DFT results

DFT-r2SCAN predicts that Hf2Si3C3Sn2 [R3m] has a mean density of states in a window of roughly ±0.2 eV centred on EF of 0.456 states/eV per atom.
PBEsol+SOC gives an isolated sheet of HfTiS2Se2 (remark: doubtful) an E_vac − EF of 5.46 eV.
DFT-PBE predicts that trigonal In2AlAsBi2 [P3m1, trigonal] (at 2 GPa) has a mean density of states in a window of roughly ±0.2 eV centred on EF of 0.066 states/eV per atom.
DFT-PBE predicts that orthorhombic GeSiO4 [Imm2, orthorhombic] (at 2.5 GPa) has a me* of 0.63 mₑ.
In experiments on Zn0.6Mg0.4O (alloy, wurtzite, P63mc), the optical gap is 4.35 eV (film, 298 K, approximate, excitonic absorption edge, barrier layers, optical transmittance). RPBE predicts that Mg2Zn3O5 [Imm2] (+3.6% biaxial strain in the (010) plane) has a calculated VBM–CBM gap of 1.51 eV.
PBE+D3(BJ) predicts that hexagonal Ag4SrCS [P-6m2, hexagonal] (remark: doubtful: it includes the strain energy of another functional's geometry) has a ΔEf of 0.51 eV per atom.
Experiment gives unstrained SiO2 (cristobalite, tetragonal, P41212) a density of 2.3 g/cm³. Experiment gives unstrained SiO2 (α-cristobalite, P41212) a = 4.971, c = 6.928 Å (296 K). DFT-PBE gives α-cristobalite SiO2 [P41212, tetragonal] (+2% uniaxial strain along [110]) a lattice parameter along the a axis of 5.141 Å, a c-axis lattice parameter of 7.134 Å, a density ρ of 2.117 g/cm3, an average nearest-neighbour interatomic distance of 1.625 Å, a d_min(O–first shell) of 1.625 Å and a maximum first-shell bond length around oxygen of 1.625 Å.
PET-OMat-S (machine-learned potential) gives tetragonal ZrGeSi4N8 [I-4, tetragonal] an atomic volume of 11.0 A^3/atom.
DFT (LDA) predicts that an isolated sheet of GePH6F has a directional harmonic mean hole mass ⟨1/mh*⟩⁻¹ of 3.541 mₑ.
EAM (force field) predicts that β-Ti3Au [Pm-3n, cubic] (+1.6% biaxial strain in the (001) plane) (remark: without LO-TO splitting) has an ω_max(Γ) of 383 1/cm.
DFT-PBE gives Co3NiCu3Zn [P-6m2] a mean density of states in a window of roughly ±0.2 eV centred on EF of 0.815 states/eV per atom, a spin polarization near the Fermi level of -54.30 % and a largest local magnetic moment (spin contribution) of 1.520 μ_B.
DFT-r2SCAN predicts that PdPt3 [Pm-3m] (+2.4% shear strain between [110] and [001]) (remark: doubtful) has a mean carrier speed at the Fermi energy of 2.913 10⁵ m/s.
SCAN predicts that an isolated sheet of As2Sb2S3Te3 has a calculated VBM–CBM gap of 0.34 eV.
In experiments on unstrained MnRh (Pm-3m), the volume is 14.10 Å³/atom (diffraction). DFT-PBEsol gives B2 MnRh (-2% biaxial strain in the (001) plane) an atomic volume of 13.1 A^3/atom.
DFT-PBEsol gives SrCaRu2O6 [Imm2] (+2% uniaxial strain along [100]) a maximum first-shell bond length around oxygen of 1.989 Å and a mean ε_trans of -0.597 %.
RPBE gives orthorhombic WMoC [Pnc2, orthorhombic] (+3% uniaxial strain along [100], other dimensions held) a mean density of states in a window of roughly ±0.4 eV centred on EF of 0.548 states/eV per atom.
r2SCAN+SOC predicts that trigonal InBNSb [P3m1, trigonal] (+2.4% biaxial strain in the (0001) plane) has a calculated VBM–CBM gap of 0.00 eV.
DFT-PBE predicts that monoclinic PdAg2Cu3Sn2 [Pm, monoclinic] has a lattice parameter along the a axis of 4.994 Å, a unit cell dimension b of 4.555 Å, a c-axis lattice parameter of 5.826 Å, a density ρ of 9.400 g/cm3, an average nearest-neighbour interatomic distance of 2.757 Å and a β (conventional cell) of 90.64 °.
PET-MAD-S 1.6 (machine-learned potential) gives tetragonal LuNi2Si2 [I4/mmm, tetragonal] (-2% biaxial strain in the (001) plane) (remark: without LO-TO splitting) an ω_max(Γ) of 400 1/cm.
DFT-PBE predicts that orthorhombic Ge2SiN4 [Imma, orthorhombic] (-3% biaxial strain in the (001) plane) has a directional harmonic mean hole mass ⟨1/mh*⟩⁻¹ of 0.956 mₑ and a mean in-plane stress (negative in compression) of -14.37 GPa.
PBE0@PBE gives tetragonal BaCaSn2O6 [P4/mmm, tetragonal] (-2.4% biaxial strain in the (001) plane) a calculated VBM–CBM gap of 4.63 eV.
When unstrained ZnS (P63mc) is measured, the hole mass is 1.4 m_e (along c, top). DFT-PBE predicts that wurtzite ZnS [P63mc] (+1.5% uniaxial strain along [1-100]) has a directional harmonic mean hole mass ⟨1/mh*⟩⁻¹ of 0.463 mₑ, a strain energy Es of 1.096 meV per atom and a σ (uniaxial, tension positive) of 1.317 GPa.
DFT-r2SCAN predicts that 1T-PtSe2 has a mean density of states in a window of roughly ±0.2 eV centred on EF of 0.191 states/eV per atom and a mean carrier speed at the Fermi energy of 4.689 10⁵ m/s.
DFT-PBE gives rhombohedral ScTaC2 [R-3m, rhombohedral] a mean density of states in a window of roughly ±0.2 eV centred on EF of 0.146 states/eV per atom, a VRH shear modulus G of 178.9 GPa, a VRH-averaged elastic modulus E of 429.1 GPa, a C11 of 486.9 GPa, a C12 of 116.3 GPa and a C13 of 121.9 GPa.
WC gives TiPtSi2 [P21/m] (+0.75% biaxial strain in the (001) plane) a mean density of states in a window of roughly ±0.2 eV centred on EF of 0.328 states/eV per atom, a strain energy Es of 1.268 meV per atom and a mean in-plane stress (negative in compression) of 1.631 GPa.
B3LYP gives trigonal In5GaAs6 [P3m1, trigonal] (remark: doubtful: the run may have ended in a false, metastable or unconverged electronic or spin state) a calculated VBM–CBM gap of 0.44 eV.
DFT-PBEsol predicts that trigonal Zn3STe2 [P3m1, trigonal] has a lowest optical phonon frequency at Γ (imaginary shown as negative) of 33.92 1/cm.
PBE0 gives rhombohedral ScBiMn2O6 [R3, rhombohedral] (+2.4% uniaxial strain along [0001]) a net magnetic moment μ of 0.80 Bohr magnetons per atom.
PBEsol0 predicts that tetragonal perovskite BaPbO3 has a calculated VBM–CBM gap of 1.10 eV.
DFT (LDA) predicts that an isolated sheet of GeSb2S4 (-1.2% uniaxial strain in its plane, at right angles to a shortest lattice vector) (remark: doubtful: the gap is so narrow that the bands may be crossed or inverted) has a calculated VBM–CBM gap of 0.06 eV.
DFT-PBE predicts that Ga3PAs2 [P3m1] has a directional harmonic mean hole mass ⟨1/mh*⟩⁻¹ of 0.086 mₑ.
DFT-PBEsol predicts that rhombohedral Ag3Au3Pb2 [R3m, rhombohedral] (on the lattice of Ag3Au3Sn2) has an average nearest-neighbour interatomic distance of 2.868 Å and a ⟨d⟩ from the Pb site to its 8 NNs of 2.886 Å.